Simulation summary

crystal	symmetry	case	functional	remark	result	measured
In3B5N8	Pmm2	-	HSE06@PBE	-	theoretical band gap 1.53 eV	-
HfSnSiO6	P2	biaxial ε∥ = +1%, (001) plane	PBE	-	lattice constant a 5.691 Å; lattice constant b 6.420 Å; lattice constant c 5.695 Å; density 3.780 g/cm³; mean distance to the nearest neighbour 1.772 Å; shortest distance from Hf to its first shell of neighbours 1.940 Å	-
SbGa2AlP4	P-4m2	-	PBEsol	-	volume 22.3 Å³ per atom	-
Cu2InAlO4	C2/m	-	PET-OMat-S (machine-learned potential)	-	volume 12.2 Å³ per atom	-
AlGaIn2As4	Cm	in the unit cell of In2GaAlP4	PBEsol	doubtful	mean electronic relative permittivity 11.69; long-wavelength refractive index (mean over directions) 3.420	-
CoAl2	Cmcm	-	PBEsol	-	bulk modulus 148 GPa	-
HfTi3O8	C222	+4.5% biaxial strain in the (010) plane	PBE0	-	theoretical smallest direct gap 4.142 eV	-
scandium orthotantalate	Pnc2	uniaxial strain ε = -0.8% along [001]	PBE	-	volume 11.9 Å³ per atom	-
ordered CoGe0.25Si0.75	R3	biaxial ε∥ = +0.75%, (0001) plane	GFN1-xTB (tight binding)	-	energy relative to the unstrained cell 1.084 meV/atom; mean in-plane stress, positive in tension 1.923 GPa	-
cadmium iron oxide	I41/amd	-	r2SCAN	-	largest spin moment on one atom 4.110 μB	-
Ge2SnSiO8	Pm	+0.5% biaxial strain in the (001) plane	HSE06@PBE	-	theoretical band gap 3.52 eV	-
Al2Fe2V2O9	P2	-	PBE+U	-	magnetic moment 0.00 μB per atom	-
NaNbS2	P63/mmc	-1.5% biaxial strain in the (11-20) plane	PBEsol	-	lattice constant a 3.344 Å; lattice constant c 13.97 Å; density 4.367 g/cm³; mean distance to the nearest neighbour 2.539 Å; shortest distance from Nb to its first shell of neighbours 2.467 Å; longest distance from Nb to its first shell of neighbours 2.483 Å	unstrained NaNbS2 (P63/mmc): a = 3.366, c = 14.52 Å (diffraction)
boron monoarsenide	P63/mmc	+3% (0001) biaxial strain, out-of-plane dimension fixed	rev-vdW-DF2	without LO-TO splitting	highest zone-center phonon 721 cm⁻¹	unstrained BAs (zinc blende, F-43m): highest zone-centre phonon 698 cm⁻¹ (single crystal, 294 K, Raman spectroscopy)
GaScMgO4	R3m	-	optB86b-vdW	-	volume 11.4 Å³ per atom	-
CoPdNiSi6	Imm2	+0.8% uniaxial strain along [010]	r2SCAN	-	lattice constant a 3.816 Å; lattice constant b 5.629 Å; lattice constant c 11.45 Å; density 5.301 g/cm³; mean distance to the nearest neighbour 2.327 Å; shortest distance from Ni to its first shell of neighbours 2.332 Å	-